Calculated properties

| formula | space group | case | method | result | measured |
|---|---|---|---|---|---|
| BeMgSn2Sb4 | I-42m, no. 121 | - | PBEsol | min. optical phonon freq. at Γ (imag. as negative) 46.49 cm⁻¹ | - |
| AgZn2GaS4 | I-42m, no. 121 | - | r2SCAN | min. optical phonon freq. at Γ (imag. as negative) 58.34 cm⁻¹; Tr(κL)/3 at 300 K 5.245 W/m·K; in-plane (⊥ c) lattice thermal conductivity at 300 K 5.408 W/m·K; lattice thermal conductivity in the c direction at 300 K 4.920 W/m·K; directionally averaged lattice thermal conductivity at 300 K without isotope scattering 5.312 W/m·K | - |
| wurtzite ZnTe | - | -0.75% biaxial strain parallel to (10-10) | r2SCAN | min. optical phonon freq. at Γ (imag. as negative) 41.53 cm⁻¹; Tr(κL)/3 at 300 K 17.51 W/m·K; in-plane (⊥ c) lattice thermal conductivity at 300 K 17.38 W/m·K; lattice thermal conductivity in the c direction at 300 K 17.77 W/m·K; directionally averaged lattice thermal conductivity at 300 K without isotope scattering 18.17 W/m·K | unstrained ZnTe (F-43m): thermal conductivity 0.18 W/(cm K) (300 K, lattice part), thermal conductivity 13.21 W/(m K) (295 K, photopyroelectric diffusivity and effusivity); unstrained ZnTe (cubic, F-43m): thermal conductivity 0.18 W/(cm K) (300 K) |
| Zn2SSe | P-4m2, no. 115 | under biaxial strain of +2.4% in the (001) plane, other dimensions fixed | PBEsol | min. optical phonon freq. at Γ (imag. as negative) 64.09 cm⁻¹; orientationally averaged electronic relative permittivity εr,∞ 6.834; long-wavelength index of refraction (isotropic average) 2.614; ne − no -0.025 | - |
| HfRh2Ni | P4/mmm | - | GAM | min. optical phonon freq. at Γ (imag. as negative) 141.1 cm⁻¹ | - |
| Sr3Mg2Cu2As4 | P-3m1, no. 164 | - | r2SCAN | min. optical phonon freq. at Γ (imag. as negative) 55.71 cm⁻¹ | - |
| SrCo2Ge2 | I4/mmm, no. 139 | - | HSE06 | min. optical phonon freq. at Γ (imag. as negative) 142.0 cm⁻¹ | - |
| Ni2Ru3 | R-3m, no. 166 | - | r2SCAN | min. optical phonon freq. at Γ (imag. as negative) 79.75 cm⁻¹ | - |